Calculated properties

| Compound | Space group | Case | Functional | Remark | Result | experiment |
|---|---|---|---|---|---|---|
| Sc₂PBi | P6₃/mmc | - | MACE-MPA-0 (machine-learned potential) | without LO-TO splitting | highest zone-center phonon frequency 320 cm⁻¹ | - |
| Cu3Au-type Pt₃In | - | uniaxial strain ∥ [111]: +2.25% | GGA-PBEsol | - | volume 16.1 Å³ per atom | unstrained Pt3In (Pm-3m): volume 15.86 Å³/atom (diffraction) |
| CaPbF₆ (calcium hexafluoroplumbate) | R-3 | - | PBEsol+D3 | doubtful: it relaxed to a cell whose proportions differ from the given one's by over 8%; without LO-TO splitting | highest zone-center phonon frequency 514 cm⁻¹ | - |
| Zn7SeTe6 | R3m | - | GGA-PBEsol | without LO-TO splitting | highest zone-center phonon frequency 221 cm⁻¹ | - |
| NiAgAl | Cmcm | - | PET-OMat-S (machine-learned potential) | doubtful: this method may have relaxed the cell to another structure than the given one | lowest optical phonon at the zone centre (negative if imaginary) 77.19 cm⁻¹ | - |
| Na₃TaSe₃S | Cm | - | GGA-PBEsol | - | lowest optical phonon at the zone centre (negative if imaginary) 29.87 cm⁻¹ | - |
| ScGa₄N₅ | I-4m2 | lattice parameters set to ScAl₄N₅ values | SCAN | - | calculated smallest direct gap 2.721 eV | - |
| SnSi₇ | Cm | (001) biaxial strain, ε_∥ = +1.6%, ε_⊥ = 0 | GGA-PBEsol | - | energy relative to the unstrained cell 6.769 meV/atom; mean in-plane stress, positive in tension 3.038 GPa | - |
| Zr₂RuRh | Fm-3m | - | DFT-LDA | - | bulk modulus 200 GPa | - |
| Li₂LaYTe₄ | P2/m | - | PET-MAD-S 1.6 (machine-learned potential) | - | bulk modulus 32 GPa | - |
| RuTiAl | I4mm | sheared by +6.75% between the [110] and [001] axes | AM05 | - | density of states within about 0.2 eV of the Fermi level 1.217 states/eV per atom; mean Fermi velocity 1.757 10⁵ m/s; spin polarisation near the Fermi level -0.97 %; largest spin moment on one atom 0.208 μB | - |
| AlPbP | P3m1 | - | DFT-LDA | - | calculated band gap 0.00 eV | - |
| YScGaN3 | P3m1 | +0.5% uniaxial strain along [1-100] | HSE | - | calculated band gap 1.82 eV | - |
| orthorhombic perovskite yttrium indium oxide | - | - | MACE-MPA-0 (machine-learned potential) | - | lowest optical phonon at the zone centre (negative if imaginary) 50.69 cm⁻¹ | - |
| BaVSbO₆ | P312 | - | GW (G0W0@r²SCAN) | - | calculated band gap 3.32 eV | - |
| Ga₃AlPAs₃ | R3m | +1.2% biaxial strain parallel to (11-20) | HSE | - | calculated smallest direct gap 1.607 eV; energy relative to the unstrained cell 3.332 meV/atom; mean in-plane stress, positive in tension 1.965 GPa | - |
| Au₂GeS₃ | Cc | - | HLE16 | doubtful | hole mass (harmonic mean over directions) 0.400 m_e | - |
| MoCo₂Al₃ | P4/mmm | - | r²SCAN | - | volume 12.5 Å³ per atom | - |
| KScSe₂ | R-3m | - | TM | - | volume 25.6 Å³ per atom | - |
| ZnMoN₂ | P6₃mc | - | r²SCAN+rVV10 | - | volume 10.4 Å³ per atom | - |
| CdMg₃O₄ | R-3m | - | PET-OMat-S (machine-learned potential) | without LO-TO splitting | highest zone-center phonon frequency 613 cm⁻¹ | - |
| Rb₂ScInI₄Br₂ | P-1 | - | r²SCAN | - | volume 42.2 Å³ per atom | - |
| LiAlI₄ (lithium tetraiodoaluminate) | I-4 | -1% biaxial strain parallel to (100) | PET-MAD-S 1.6 (machine-learned potential) | - | lowest optical phonon at the zone centre (negative if imaginary) 33.82 cm⁻¹ | - |
| Ge7C | Pmm2 | - | GFN1-xTB (tight binding) | - | lowest optical phonon at the zone centre (negative if imaginary) -51.61 cm⁻¹ | - |